* hexagonal KZnAs in P63/mmc: HSE06 computed band gap 1.1 eV
* Co2AlSi2 in P-4c2: r²SCAN computed band gap 0.0 eV
* rhombohedral ZnInAl3As4Se in R3m: HSE06 computed band gap 1.5 eV
* orthorhombic BaPbAl4O8 in Ama2: r²SCAN computed band gap 4.7 eV
* Na3Be3GeAs2 in P-62m: r²SCAN computed band gap 0.0 eV
* triclinic SiB8O8F12 in P1: HSE06 computed band gap 10.5 eV
* hexagonal SrAgAs in P63/mmc: rev-vdW-DF2 computed band gap 0.0 eV
* tetragonal Tl2CdSnTe4 in I-42m: r²SCAN computed band gap 0.8 eV
* rhombohedral ScIrO3 in R3c: r²SCAN computed band gap 1.9 eV
* monoclinic BiScS3 in P21/m: r²SCAN computed band gap 1.6 eV
* rhombohedral Hf2ZrB4C in R-3m: r²SCAN computed band gap 0.0 eV
* Cs8AuTl6In5 in P63/m: HSE06 computed band gap 0.9 eV
* tetragonal LiLuMo2O8 in I-4: HSE06 computed band gap 4.6 eV; vs experiment: LiLuMo2O8 (scheelite-type, I41/a): band gap 3.58 eV
* trigonal PbAs2O6 in P-31m: HSE06 computed band gap 4.0 eV
* tetragonal ZnBe3Se4 in I-42m: HSE06 computed band gap 3.5 eV
* rock-salt SrTe in Fm-3m: HSE06 computed band gap 2.4 eV; vs experiment: smallest direct gap 3.6 eV (optical spectroscopy)
* orthorhombic CuAsSe2 in Pnma: HSE06 with spin-orbit coupling computed band gap 0.9 eV
* rhombohedral Ca3La7Ce3N13 in R3: HSE06 computed band gap 1.8 eV
* tetragonal ZnSi7P2 in P-4m2: HSE06 computed band gap 0.8 eV
* orthorhombic Ca3SnTe4 in Cmcm: HSE06 computed band gap 0.6 eV
* monoclinic SrGe5(P2Se6)3 in Pc: HSE06 computed band gap 2.3 eV
* monoclinic Cs3BaBiZrTe3 in P21/c: HSE06 computed band gap 1.9 eV
* orthorhombic Na4GaAlTa2O10 in Pmc21: an optimally tuned hybrid with spin-orbit coupling computed band gap 5.2 eV
* orthorhombic CsBaAsSe4 in Pnma: HSE06 computed band gap 1.1 eV